r2SCAN+rVV10, averaged at 300 K predicts that YInO3 (P63cm) has a mean hole mass of 2.48 mₑ.

HSE06 hybrid DFT gives CaGe4O9 (P321) a net moment of 0.00 μB/atom.

r2SCAN meta-GGA predicts that the (310) surface of Dy5Zn3 (I4/mcm) has a surface energy of 1.15 J/m2.

DFT (PBEsol) predicts that Zr3AsTe3 (P6_3/m, No. 176) has a volume of 27.8 Å³/atom.

r2SCAN meta-GGA predicts that Mn2Ge3O8 (C2/m, No. 12) has an energy of formation of -1.87 eV/atom.

HSE06 hybrid DFT predicts that cadmium hafnate (R-3, No. 148) has a calculated least direct gap of 4.76 eV.

DFT-LDA predicts that the (10-10) surface of CdTi4N3 (P6_3/mmc, No. 194) has a work function of 3.74 eV.

Measurements on SrHgO2 (P3221) find a volume of 20.14 Å³/atom (diffraction). HSE06 hybrid DFT gives SrHgO2 (R-3m, No. 166) a volume of 20.4 Å³/atom.

revTPSS predicts that AlZr4N3 (P6_3/mmc, No. 194) has an energy of formation of -1.53 eV/atom.

DD-r2SCANH with spin-orbit coupling gives CsPaO3 (Pm-3m, No. 221) an excess of the least direct gap over the band gap by DD-r2SCANH of 0.40 eV.

r2SCANh gives LaCoN3 (C2/m, No. 12) a volume of 15.7 Å³/atom.

r2SCAN meta-GGA predicts that interstitial He in HfTiN2 (R-3m) has a binding energy of one added He atom of -4.27 eV, a volume that one added He atom takes up of 6.9 Å³ and a change of the cell's net moment with one He atom added of 0.00 μB.